Simulation summary

At the DFT-PBEsol level, NiAl7 (space group No. 187) shows a lattice parameter a of 2.832 Å, a c lattice constant of 17.58 Å, a density ρ of 3.367 g/cm³, a mean nearest-neighbour distance of 2.686 Å and a minimum nearest-neighbour distance of 2.447 Å.
At the MACE-MPA-0 (machine-learned potential) level, the (001) surface of TiNbO4 (space group P21/c) (7.6 Å film) shows a γ_surf of 0.80 J m⁻².
At the GLLB-SC level, Al3GaO6 (space group No. 8) shows a calculated bandgap energy of 6.36 eV. Measurements on Al3GaO6 (alloy, R-3c) find a band gap of 7.88 eV (film, XPS energy-loss onset).
At the WC level, the rutile MnF2 (001) surface (space group No. 136) (5.0-Å-thick slab) (remark: not the ground state) shows a valence band maximum below the vacuum level of 4.54 eV.
At the MACE-MPA-0 (machine-learned potential) level, LiAgTa2O6 (space group No. 155) (remark: doubtful: the cell and its end members may not have kept one structure) shows an AgTaO3–LiTaO3 mixing energy (R-3c endmembers as reference) of 15.04 meV per atom.
At the DFT (r2SCAN) level, the (11-20) surface of Ti2CoCuSb2 (space group R3m) (4.2 Å film) shows a calculated bandgap energy of 0.00 eV.
At the DFT (LDA) level, SiC (space group No. 187) shows a calculated bandgap energy of 1.49 eV. In the lab, SiC (hexagonal, P63mc) shows a band gap of 2.86 eV (single crystal, 300 K, indirect, optical absorption).
According to DFT-PBE, a B atom occupying a C lattice site in Si2CGe (space group No. 31) (25% B doping) has a near-Fermi-level density of states (DOS, window half-width ≈ 0.4 eV) of 0.089 states/eV per atom.
According to DFT-PBEsol, a neutral Si monovacancy (site 5 of 5) in Ge3Si5 (space group No. 8) (32-site supercell) has a calculated HOMO-LUMO gap of 0.000 eV.
At the rSCAN level, a neutral Ti monovacancy in TiN (space group No. 139) (biaxially strained by +3.6% in the (001) plane, cell of 32 atoms) shows a near-Fermi-level density of states (DOS, window half-width ≈ 0.4 eV) of 0.444 states/eV per atom.
At the LAK level, a neutral W monovacancy in WMoN2 (space group No. 187) (36-site supercell) shows a near-Fermi-level density of states (DOS, window half-width ≈ 0.4 eV) of 0.456 states/eV per atom.
At the DFT (r2SCAN) level, a neutral Se monovacancy in Li2In2SeS3 (space group No. 5) (48-atom supercell, elemental reference states) shows a ΔEf of 2.31 eV.
At the MACE-MPA-0+D3(BJ) (machine-learned potential) level, a sheet of In3GaSe4 (space group Pm) (2 layers) shows a cleaving energy of 0.27 J m⁻².
At the DFT (LDA) level, the (001) surface of PdAs2 (space group Pa-3) (8.9 Å film) shows a mean nearest-neighbour distance of 2.419 Å, a slab thickness between the outermost nuclei of 7.004 Å and a minimum nearest-neighbour distance of 2.398 Å.
At the DFT-PBEsol level, CoIrNi2Si8 (space group R-3m) shows an elastic tensor component C33 of 306.4 GPa, an elastic tensor component C44 of 58.55 GPa, a maximum phonon frequency at Γ (simulation cell) of 400.7 cm^-1, a νH of 0.335, a longitudinal wave velocity of the polycrystalline aggregate of 6.525 km s⁻¹ and a vt (polycrystal) of 3.250 km s⁻¹.
According to DFT-PBE, In2GaScN4 (space group No. 82) has a lattice parameter a of 4.877 Å, a c lattice constant of 9.770 Å, a density ρ of 5.722 g/cm³, a mean nearest-neighbour distance of 2.052 Å and a mean bond length at the Sc site for 4-fold coordination of 2.100 Å.
At the optB86b-vdW level, a 2D slab of InS (space group No. 194) (4-layer-thick film) shows a valence band maximum below the vacuum level of 6.05 eV.
At the PBE+D3 level, θ-Al2O3 (space group C2/m) (remark: doubtful: it includes the strain energy of another functional's geometry) shows a ΔHf of -3.09 eV/atom. Experimentally, Al2O3 (corundum, R-3c) has a formation enthalpy of -1675.7 kJ/mol (single crystal, 298.15 K, combustion calorimetry).
At the HSE06@PBE level, a 2D slab of Sb4S3Te3 (space group No. 8) (1L) shows a calculated bandgap energy of 0.97 eV.
According to DFT-PBE, a 2D slab of C2As2Te has a vacuum work function of 4.65 eV.
At the SCAN level, the Ga2AlPAs2 (010) surface (space group No. 44) (6.0-Å-thick slab) (remark: doubtful: it includes the strain energy of another functional's geometry) shows a γ_surf of 0.87 J m⁻².
At the DFT (LDA) level, the TaNbC2 (11-20) surface (space group No. 166) (6.2-Å-thick slab) shows a calculated bandgap energy of 0.00 eV.
According to DFT-PBE, NaBiZrTiO6 (space group No. 8) has a cell volume per atom of 16.5 A^3/atom.
According to DFT-PBEsol, a Ga atom occupying a Ge lattice site in GeSi5 (space group No. 12) (1-in-6 replacement) has a ΔE_sub of 0.48 eV.